Cu2CdSiS4 (Pmn21): theory against experiment

### Band gap
| source | value | notes |
|---|---|---|
| rev-vdW-DF2 | 0.98 eV | calculated |
| vdW-DF-C09 | 1.22 eV | calculated |
| DD-r2SCANH | 2.54 eV | calculated |
| HSE06 hybrid DFT | 2.34 eV | calculated |
| HLE17 | 1.99 eV | calculated |
| DD-RSH-CAM with spin-orbit coupling | 3.00 eV | calculated |
| DFT (PBE) | 0.95 eV | calculated |
| mBJ, on the r2SCAN structure | 1.87 eV | calculated |
| DD-r2SCANH with spin-orbit coupling, on the r2SCAN structure | 2.51 eV | calculated |
| an optimally tuned hybrid with spin-orbit coupling | 2.61 eV | calculated |
| DFT-LDA | 0.97 eV | calculated |
| PBE0 | 3.03 eV | calculated |
| r2SCAN meta-GGA | 1.44 eV | calculated |
| r2SCAN+D3 | 1.51 eV | calculated |
| measured | 2.45 eV | wurtz-stannite, 300 K, indirect |
| measured | 2.52 eV | optical gap, at an unstated temperature, by diffuse reflectance spectroscopy |

### Volume
| source | value | notes |
|---|---|---|
| PBE0 | 19.45 Å³/atom | calculated |
| SevenNet-l3i5 (machine-learned potential) | 19.54 Å³/atom | calculated |
| SevenNet-l3i5+D3(BJ) (machine-learned potential) | 18.73 Å³/atom | calculated |
| DFT (PBEsol) | 18.65 Å³/atom | calculated |
| DFT (PBE) | 19.59 Å³/atom | calculated |
| BEEF-vdW | 20.02 Å³/atom | calculated |
| r2SCAN meta-GGA | 19.11 Å³/atom | calculated |
| HSE06 hybrid DFT | 19.49 Å³/atom | calculated |
| OFR2 | 18.84 Å³/atom | calculated |
| HSEsol | 18.81 Å³/atom | calculated |
| DFT-LDA | 18.09 Å³/atom | calculated |
| optB86b-vdW | 19.19 Å³/atom | calculated |
| r2SCANh | 19.14 Å³/atom | calculated |
| MS2 | 19.05 Å³/atom | calculated |
| measured | 19.24 Å³/atom | diffraction |

### Density
| source | value | notes |
|---|---|---|
| HSE06 hybrid DFT | 4.22 g/cm³ | calculated |
| r2SCAN meta-GGA | 4.3 g/cm³ | calculated |
| r2SCAN+rVV10 | 4.35 g/cm³ | calculated |
| DFT (PBE) | 4.19 g/cm³ | calculated |
| HSE06+D3 | 4.41 g/cm³ | calculated |
| r2SCANh | 4.29 g/cm³ | calculated |
| measured | 4.27 g/cm³ | orthorhombic, X-ray density |